HgZn2S2Te (Imm2), (100) surface, 6.0 Å film by HSE06 -> calculated band gap 2.48 eV
Ag4In (R-3m), (10-11) surface, 7.7 Å film by HSE12s -> calculated band gap 0.00 eV
HfZr2Ag, (110) film, about 9 Å thick, with Nb for the outermost Zr by HSE06 -> calculated band gap 0.00 eV
USb2O6 (C2/m), sheet, 1 layer by HISS -> calculated band gap 4.57 eV
Ag2MgGeSe4 (No. 82), (100) surface, 8.9 Å thick film by HISS -> calculated band gap 2.38 eV
Ni2CuV18P3 (No. 143) by vdW-DF2 -> calculated band gap 0.00 eV
ordered Cs0.25Rb0.75PbBr3 (No. 229) by SCAN -> calculated band gap 1.99 eV
GdScO3 (P21/m), (001) surface, 12.0 Å film by HSE12s -> calculated band gap 5.02 eV
CrLiBr4 (No. 10), atomically thin sheet, 3L by TASK -> calculated band gap 0.97 eV
NiZrGe (No. 186), (11-20) surface, 4.1 Å thick film by TASK -> calculated band gap 0.00 eV
SrSiO3 (No. 33), (010) surface, 22.5 Å thick film by LDA -> calculated band gap 3.93 eV
SnFrTe3 (No. 2) by optB86b-vdW -> calculated band gap 0.86 eV
SrHSBr (P63mc), (11-20) surface, 9.3 Å film by HSE06 -> calculated band gap 4.74 eV
Cu4AgPt2 (No. 160), (11-20) surface, 5.4 Å thick film by HSE06 -> calculated band gap 0.00 eV
VSn2 (I4/mcm), (101) surface, 4.1 Å film by PBEsol -> calculated band gap 0.00 eV
β-WB (No. 63), (100) surface, 9.5 Å thick film by TM -> calculated band gap 0.00 eV; vs experimental value: bulk WB (β, orthorhombic Bf CrB-type, Cmcm): band gap = 0 eV (metallic, no gap)
IrTiHf2O8, (010)-oriented film, film thickness ca. 10 Å, Miller indices {110} referred to the underlying tetragonal lattice by HSE06 -> calculated band gap 0.00 eV
RuAsSe (No. 14), (100) surface, 11.2 Å thick film by HSE06 -> calculated band gap 0.69 eV
SnPtSc2 (No. 11), (010) surface, 8.8 Å thick film by PBEsol -> calculated band gap 0.00 eV
MoRu3Al2 (P4/mmm), (101) surface, 8.5 Å film by HSE06 -> calculated band gap 0.00 eV
NiCsBr3 (No. 194), (11-20) surface, 11.1 Å thick film by HISS -> calculated band gap 3.68 eV
Rb2PuCl6 (P-3m1) by HSE06 -> calculated band gap 2.85 eV
PtTe2 (No. 12) by rVV10 -> calculated band gap 0.00 eV; vs experimental value: PtTe2 (1T monolayer, P-3m1): band gap = 0.51 eV (monolayer, film, scanning tunneling spectroscopy)
Ti5Rh4Pt (P4/mmm), (110) surface, 8.2 Å film by HISS -> calculated band gap 0.00 eV